## intermetallic ScCoAl (R-3m, #166)
r2SCAN results
formation energy per atom: -0.40 eV per atom

## Cs2PdF7 (cesium palladium fluoride) (I4/mmm, #139)
r2SCAN results
net spin moment: 0.10 μB/atom

## CsRbHfF6 (Cc), pH: 7
a Pourbaix diagram (r2SCAN, with tabulated energies of ions and oxides) results
ΔG_pbx (pH 7, 1.23 V): 0.29 eV per atom
dissolved plus gaseous atom fraction on an O- and H-free basis (pH = 7, E = 1.23 V): 89 %
volume of oxygen-bearing solid decomposition products relative to the original volume at 1.23 V and pH 7: 0.2

## Rb3NiF6 (C2/m)
r2SCAN+U results
remark: the magnetic order is undecided
net spin moment: 0.00 μB/atom

## MoP2O8 (C2, #5), element: Li
r2SCAN+U results
theoretical energy gap Eg of the lithium-filled host: 2.05 eV

## α-disodium disulfide
HSE06 results
theoretical band-gap energy: 2.00 eV

## LaIrBH (P4/nmm, #129)
r2SCAN results
mass density: 9.30 g/cc
energy relative to the most stable decomposition products: 52 meV/atom
cohesive energy per atom: 5.65 eV per atom
density of states at the Fermi energy: 0.25 per eV per atom

## KMn2CrO6 (potassium manganese chromium oxide) (Cmcm, #63)
r2SCAN+U results
remark: the magnetic order is undecided
net spin moment: 0.90 μB/atom